r²SCAN+rVV10 run on BeZrSi (P63/mmc, No. 194) finished: net magnetization = 0.0 μB per atom
r²SCAN run on inverse Heusler NiFe2Si finished: net magnetization = 1.4 μB per atom [experiment: saturation moment per atom 1.025 μB (inverse Heusler, Hg2CuTi type, SQUID magnetometry)]
HSE06 run on cesium hexafluorostannate(IV) (P-3m1, No. 164) finished: net magnetization = 0.0 μB per atom
r²SCAN run on ullmannite-type IrBiTe finished: net magnetization = 0.0 μB per atom
r²SCAN+rVV10 run on TaInSe2 (P63/mmc, No. 194) finished: net magnetization = 0.0 μB per atom
r²SCAN run on Pt2LaSrSi2 (P-6m2, No. 187) finished: net magnetization = 0.0 μB per atom
r²SCAN+rVV10 run on PbBa2O3 (Cm, No. 8) finished: net magnetization = 0.0 μB per atom
HSE06 run on TaLuLi4O6 (Imm2, No. 44) finished: net magnetization = 0.0 μB per atom
r²SCAN run on Ti2ScNaO6 (P21/m, No. 11) finished: net magnetization = 0.0 μB per atom
r²SCAN+rVV10 run on RbWO2F2 (P4/mmm) (remark: the magnetic order is undecided) finished: net magnetization = 0.1 μB per atom
r²SCAN run on Tl3NbS4 (I-43m) finished: net magnetization = 0.0 μB per atom
r²SCAN run on sodium potassium fluorosilicate (R3, No. 146) finished: net magnetization = 0.0 μB per atom
PBEsol run on Sr2Tl3Pb3 (P-6m2) finished: net magnetization = 0.0 μB per atom
r²SCAN+rVV10 run on SnAuAs (P213, No. 198) finished: net magnetization = 0.0 μB per atom
r²SCAN run on Li3BiBr6 (R3) finished: net magnetization = 0.0 μB per atom
r²SCAN run on Sn2Pt3Li (P6/mmm, No. 191) finished: net magnetization = 0.0 μB per atom
r²SCAN+rVV10 run on K2VMo5S6 (Pm) finished: net magnetization = 0.0 μB per atom
r²SCAN run on lead palladium oxide (Imma, No. 74) finished: net magnetization = 0.0 μB per atom
rev-vdW-DF2 run on AlIBr4 (C2/m, No. 12) finished: net magnetization = 0.0 μB per atom
r²SCAN run on CdZr (Pmma, No. 51) finished: net magnetization = 0.0 μB per atom
r²SCAN+rVV10 run on Pb2Bi2Te5 (P-3m1) finished: net magnetization = 0.0 μB per atom
r²SCAN+rVV10 run on Sn2Au2ScY (P-4m2, No. 115) finished: net magnetization = 0.0 μB per atom
r²SCAN+rVV10 run on CrInS3 (R3c, No. 161) finished: net magnetization = 0.0 μB per atom
rev-vdW-DF2 run on TaSiSb (P4/nmm, No. 129) finished: net magnetization = 0.0 μB per atom
r²SCAN+rVV10 run on Y4CI5 (C2/m, No. 12) finished: net magnetization = 0.0 μB per atom
r²SCAN run on CaSrLi2N2 (P4mm, No. 99) finished: net magnetization = 0.0 μB per atom
r²SCAN+rVV10 run on rhombohedral potassium iodate finished: net magnetization = 0.0 μB per atom
r²SCAN+rVV10 run on Cu4SeCl4 (I-4, No. 82) (remark: the magnetic order is undecided) finished: net magnetization = 0.1 μB per atom
r²SCAN run on Sn3PtS2 (R32, No. 155) finished: net magnetization = 0.0 μB per atom
HSE06 run on aluminum orthoarsenate (Cmcm, No. 63) finished: net magnetization = 0.0 μB per atom
r²SCAN+rVV10 run on aluminium orthophosphate (P-43n, No. 218) finished: net magnetization = 0.0 μB per atom
r²SCAN run on Ti2In5C (P-3m1) finished: net magnetization = 0.0 μB per atom